Computed values

1T-platinum disulfide by HSE06 → computed bandgap energy 1.17 eV [measured: band gap 0.95 eV]
ordered In0.5Al0.5N (R3m) by HSE06 → computed bandgap energy 1.94 eV [measured: In0.5Al0.5N (alloy, wurtzite, P63mc): optical gap 2.56 eV (film, sputtered on sapphire, degenerate n-type 10^20-10^21 cm-3, Burstein-Moss shifted)]
WVSiN (Pmm2) by revPBE (remark: doubtful) → computed bandgap energy 0.00 eV
beta-gallium(III) oxide, shear strain of +3.38% between the [001] and [010] directions by HSE06@PBE → computed bandgap energy 4.02 eV [measured: unstrained Ga2O3 (C2/m): band gap 4.9 eV (direct)]
wurtzite magnesium telluride (P63mc) by B3LYP → computed bandgap energy 3.76 eV [measured: band gap 3.49 eV (β, wurtzite, direct)]
ordered Ta0.25Nb0.75C (C2/m), external pressure of 4.5 GPa by PBEsol → computed bandgap energy 0.00 eV
ordered Mg0.5Zn0.5O (C2/m), external pressure of 5 GPa by r2SCAN → computed bandgap energy 3.13 eV [measured: Mg0.5Zn0.5O (alloy, P63mc): band gap 4.5 eV (film)]
palladium ditelluride (Pa-3) by HSE06 (remark: doubtful: the step to a band edge, which was taken from another method's bands, may not hold here) → computed bandgap energy 0.00 eV [measured: PdTe2 (P-3m1): band gap 0 eV (a metal, no gap)]
SnYSbTe4, atomically thin sheet, in the unit cell of SnBiSbTe4 by HSE03 → computed bandgap energy 0.79 eV
ordered Ga0.5Al0.5BN2 (Cm) by GW (G0W0@PBEsol) → computed bandgap energy 5.45 eV
AgInI2, sheet by LDA → computed bandgap energy 1.67 eV
HfZrSnS6 (P3m1) by LDA → computed bandgap energy 0.64 eV
TiRuPt2Si8 (Cmmm), external pressure of 12 GPa by PBEsol → computed bandgap energy 0.00 eV
CsAlO2 (Fd-3m), +2% biaxial strain in the (001) plane, other dimensions held by HSE06@PBE → computed bandgap energy 5.87 eV
Fe6PtGe (P4/mmm), -0.8% axial strain in the [001] direction by PBE → computed bandgap energy 0.00 eV
SiC (P3m1), +3.38% shear strain between [0001] and [1-100] by HSE06@PBE → computed bandgap energy 2.47 eV [measured: unstrained SiC (6-layer polytype, P63mc): band gap 3.02 eV (an indirect gap, less the exciton's binding energy, at 4.2 K, by photoluminescence)]
InGa2As3 (Imm2), external pressure of 1 GPa by TPSS → computed bandgap energy 0.33 eV
SnGeS2Te2 (Pm), at 1.5 GPa by PBE+D3(BJ) → computed bandgap energy 0.00 eV
HfMoS4 (P-6m2), -1.5% biaxial strain in the (0001) plane by MS2 → computed bandgap energy 0.00 eV
diamond cubic silicon by GW (G0W0@PBE) → computed bandgap energy 1.16 eV [measured: band gap 1.1 eV (diamond structure, 0 K)]
PdSe2 (Pa-3) by optB86b-vdW → computed bandgap energy 0.00 eV [measured: PdSe2 (layered pentagonal, Pbca): band gap 0.5 eV (optical transmission and reflection)]
Hf3SiO8 (Immm), -0.75% (100) biaxial strain by HSE06@PBE → computed bandgap energy 4.62 eV
MnPdNi2 (P4mm) by LDA → computed bandgap energy 0.00 eV
ordered MnSe0.5Te0.5 (Cm) by HSEsol → computed bandgap energy 2.28 eV [measured: MnSe0.5Te0.5 (alloy, P63mc): band gap 2.7 eV (film, UV-visible optical transmission)]
Ga5Al3N8 (Cm), +2.4% biaxial strain in the (001) plane by HSE06@PBE → computed bandgap energy 3.43 eV
rock-salt lithium iodide, external pressure of 3 GPa by HSE06@PBE → computed bandgap energy 5.30 eV [measured: LiI (Fm-3m) at ambient pressure: band gap 5.9 eV]
TiSi3O8 (P3m1) by PBEsol → computed bandgap energy 4.30 eV
GeHf3O8 (R3m) by PBEsol (remark: doubtful) → computed bandgap energy 4.61 eV
pre-perovskite PTO, (110) plane strained biaxially by -2.25%, remaining dimensions unchanged by PBE0 → computed bandgap energy 4.45 eV
Ru11Pt (Pmm2), +0.75% uniaxial strain along [100] by PBE → computed bandgap energy 0.00 eV
ordered AgIn0.5Al0.5O2 (P1) by HSEsol → computed bandgap energy 1.98 eV
zirconium oxysulfide (P-4m2), external pressure of 10 GPa by GW (G0W0@PBE) → computed bandgap energy 2.66 eV